According to r²SCAN, the Nb-Ir-Zn compound NbIrZn (P-62m, hexagonal) has a density of states within about 0.2 eV of the Fermi energy of 0.763 states/eV per atom.

According to GGA-PBEsol, tetragonal BaO₂ (I4/mmm, tetragonal) (ε_[100] = -3%, uniaxial) has a calculated band gap of 2.1 eV.

At the r²SCAN level, RbNaTeCl₆ (P312, trigonal) (lattice fixed to that of RbNaTeBr₆) shows an average nearest-neighbor distance of 2.726 angstrom and a ⟨d_NN⟩ (Cl site, 2-fold coordination) of 2.759 angstrom.

At the HSE level, As2SiO5 (Cmc21) (remark: doubtful: this method may have relaxed the cell to another structure than the given one) shows a min. optical phonon freq. at Γ (imag. as negative) of 27.64 1/cm.

At the rVV10 level, InGeCrF₆ (P3, trigonal) (ε_[11-20] = -1.5%, uniaxial) (remark: doubtful) shows a cell length c of 5.279 angstrom, a smallest first-neighbour distance of germanium of 2.033 angstrom and a longest Ge–neighbour distance in the first coordination sphere of 2.045 angstrom.

At the rigid-ion Morse (force field) level, MgZnO2 (P63mc) (at 6 GPa) shows a volume of 11 A^3/atom.

At the HSE level, NbMoCN (R3m, rhombohedral) (10 GPa) shows a density of states within about 0.2 eV of the Fermi energy of 0.273 states/eV per atom and an average electron speed at the Fermi level of 6.936 10⁵ m/s.

At the GGA-PBEsol level, ordered Ba₀.₅Ca₀.₅S (R-3m, rhombohedral) (+1.6% (0001) biaxial strain) (remark: without LO-TO splitting) shows a highest optical phonon frequency at Γ of 237 1/cm.

Experimentally, Bi2S3 (Pnma) has a volume of 25.36 Å³/atom (diffraction). At the PET-OMat-S+D3(BJ) (machine-learned potential) level, Bi2S3 (P21/c) shows a volume of 25 A^3/atom.

At the rev-vdW-DF2+SOC level, the Rh-Pt-Cu compound RhPt₂Cu (Pmmm, orthorhombic) shows a density of states within about 0.2 eV of the Fermi energy of 1.210 states/eV per atom.

According to PBEsol+SOC, TiCo7 (Fm-3m) (remark: doubtful) has a magnetic moment per atom of 1.1 μB/atom.

According to PET-MAD-S 1.6 (machine-learned potential), Zr₂Ge (zirconium germanide) (P4/nmm, tetragonal) has a min. optical phonon freq. at Γ (imag. as negative) of 96.00 1/cm.

At the GGA-PBEsol level, AgCu₃O₂ (silver copper oxide) (P2, monoclinic) shows a calculated minimum vertical band gap of 0.331 eV.

According to HSE, Zr₄SiC₂S (P-6m2, hexagonal) has a heat of formation of -1.2 eV/atom.

At the MVS level, MgZnCdSeTe₂ (C2, monoclinic) shows an electron effective mass of 0.20 m₀.

As measured, unstrained CuSiO3 (dehydrated dioptase, R-3) has a band gap of 3.52 eV (powder, 300 K, UV-VIS reflectance). At the RS-DDH level, CuSiO3 (Pmma) (+0.5% biaxial strain in the (001) plane) (remark: not the ground state) shows a calculated band gap of 4.7 eV.